Bi replacing Se (Bi(Se)) (site 1 of 3) in Mg2Cd3Se5 (space group #119) (1 in 25) was studied in DFT (LDA), where its total spin magnetic moment of the cell equals 1 μ_B and its largest on-site spin moment equals 0.238 μ_B.
Within DFT-PBEsol, AgCu (space group P4/mmm) is found to have an E_f of 0.04 eV atom⁻¹.
Within TASK, a sheet of FePbO3 (space group R-3) (2 layers) (remark: doubtful: the gap is so narrow that the bands may be crossed or inverted) is found to have a calculated band-gap energy of 0.08 eV.
The (11-20) surface of Ti4AuGaC2 (space group P-6m2) (7.6 Å film) was studied in AM05 (remark: doubtful: it includes the strain energy of another functional's geometry), where its surface energy σ equals 2.49 J m⁻².
Within DFT-r2SCAN, SrSeO3 (strontium selenite) (space group #11) is found to have a volume per atom of 15.4 Å3/atom. Experiment gives SrSeO3 (P21/m) a volume of 15.29 Å³/atom (295 K, diffraction).
ScSe (scandium monoselenide) (space group #194) was studied in vdW-DF-cx, where its E_f equals -1.69 eV atom⁻¹.
Within OFR2, NiCo3 (space group #221) is found to have a density of states N(E) averaged over approximately EF ± 0.4 eV of 0.967 states/eV per atom, a spin polarization near the Fermi level of -67.65 % and a largest on-site spin moment of 1.702 μ_B.
HfTi7Zn4N4 (space group #39) (far pair) was studied in DFT-r2SCAN, where its density of states N(E) averaged over approximately EF ± 0.4 eV equals 0.471 states/eV per atom and its E(pair) − E(isolated defects) equals 0.000 eV.